- cubic Li3Sb: GW (G₀W₀@PBEsol) calculated direct band gap 3.171 eV [measured: Li3Sb (Fm-3m): smallest direct gap = 3.1 eV (film, optical)]
- ZrGeO4 (P-4m2): r2SCANh calculated direct band gap 2.220 eV
- Ge4S2SeTe (Cm): HSE06@PBE calculated direct band gap 0.625 eV
- CuAg2TeS3I (Cm): PBE0 calculated direct band gap 2.150 eV
- AlB3N4 (P3m1), -1% biaxial strain in the (11-20) plane: GW (G₀W₀@PBE) calculated direct band gap 6.676 eV
- α-quartz GeO2 (P3221): HSE06@PBE calculated direct band gap 5.354 eV [measured: band gap = 6.6 eV (hexagonal, quartz type)]
- CaPbTe2 (P4/mmm), +2.4% biaxial strain in the (001) plane, other dimensions held: PBE calculated direct band gap 1.102 eV
- BaGeF6 (R-3m), +0.8% (0001) biaxial strain: PBE calculated direct band gap 5.528 eV
- NaBiTi2O6 (P4mm): HSE06 calculated direct band gap 4.128 eV [measured: Na0.5Bi0.5TiO3 (alloy, R3c): optical gap = 3.03 eV (ceramic, UV-visible)]
- Li5Cl4Br (Immm), -1.2% biaxial strain in the (010) plane: HSE06@PBE calculated direct band gap 6.923 eV
- ordered Mg0.75Zn0.25S (Cm): HSE06@PBE calculated direct band gap 3.853 eV
- ordered Ga0.5Al0.5As (P3m1): HSE06@PBE calculated direct band gap 1.595 eV
- InAlBN3 (P3m1): r2SCAN calculated direct band gap 0.424 eV
- InGaAl2O6 (Cm), biaxially strained by +1.5% in the (010) plane, cell otherwise fixed: PBE0@PBE calculated direct band gap 5.114 eV
- ordered Sn0.625Ge0.375O (Cm): HSE06 calculated direct band gap 2.244 eV
- CaSrSn2O6 (P4/mmm), pressure: 12 GPa: HSE06@PBE calculated direct band gap 5.679 eV